## AlB3N2Sb2 (P3m1, trigonal)
r2SCAN+rVV10 results
D_calc: 4.711 g/cm³
mean distance to the closest neighbouring atom: 1.981 Å
a: 2.761 Å
length of lattice vector c: 17.67 Å
mean distance between the Sb site and its first-shell neighbors: 2.865 Å

## CsAu3S2 (P-3m1, trigonal)
WC results
cell volume per atom: 27.0 Å³ per atom
measured: volume = 28.11 Å³/atom (diffraction)

## ordered Cs1.5Na1.5OBr (Fmmm, orthorhombic)
GGA-PBE results
cell volume per atom: 30.4 Å³ per atom

## 21R-carborundum, +1.6% biaxial strain parallel to (0001)
GGA-PBE results
cell volume per atom: 10.8 Å³ per atom
measured: unstrained SiC (P3m1): volume = 10.35 Å³/atom (diffraction)

## GdAuSb2 (P4/nmm, tetragonal)
MACE-MPA-0 (machine-learned potential) results
cell volume per atom: 24.8 Å³ per atom

## Ba3Co4Ge16 (I4/mmm, tetragonal)
GGA-PBE results
heat of formation: -0.27 eV per atom

## chromium sulfur bromide, freestanding sheet
GGA-PBE results
electron affinity (EA): 5.31 eV

## NaC (I41/acd), +2.25% biaxial strain in the (001) plane
HSE06@PBE results
calculated minimum direct band gap: 4.810 eV

## ordered Sn1.5Ge0.5SiN4 (Pm, monoclinic), -2% biaxial strain parallel to (001)
GGA-PBE results
cell volume per atom: 13.7 Å³ per atom

## ordered Si0.5Sn0.5O2 (Pmn21, orthorhombic)
GGA-PBE results
heat of formation: -1.99 eV per atom

## ordered BaZr0.5Ti0.5O3 (Fm-3m, cubic), +2% equibiaxial strain in (001), other strain components zero
GGA-PBEsol results
lowest zone-center optical phonon frequency (negative if imaginary): -106.0 cm⁻¹

## ZrAg5Sn2 (Pmm2, orthorhombic)
PET-OMAD-S (machine-learned potential) results
remark: doubtful: it relaxed to a cell whose proportions differ from the given one's by over 8%; without LO-TO splitting
highest Γ-point phonon frequency: 187 cm⁻¹

## Ta5VC6 (Pmmm, orthorhombic)
r2SCAN+rVV10 results
remark: doubtful: it includes the strain energy of another functional's geometry
heat of formation: -0.69 eV per atom

## TaTiSi (P3212, trigonal)
r2SCAN meta-GGA results
D_calc: 8.946 g/cm³
mean distance to the closest neighbouring atom: 2.709 Å
a: 4.860 Å
length of lattice vector c: 6.993 Å
mean distance d_avg of the 10 nearest atoms from the Ti site: 2.774 Å

## Ru3Co (Pmm2, orthorhombic)
GGA-PBE results
electronic DOS in a window of about ±0.2 eV centered on the Fermi energy: 1.013 states/eV per atom
average Fermi velocity: 3.857 10⁵ m/s
spin polarization ratio near the Fermi energy: 1.99 %
largest single-site spin moment (m_max): 0.444 μB

## zinc-blende aluminium arsenide (F-43m, cubic)
GGA-PBEsol results
a: 5.674 Å
D_calc: 3.705 g/cm³
mean distance to the closest neighbouring atom: 2.457 Å
measured: a = 5.662 Å, density = 3.76 g/cm³ (zincblende, calculated from lattice parameter)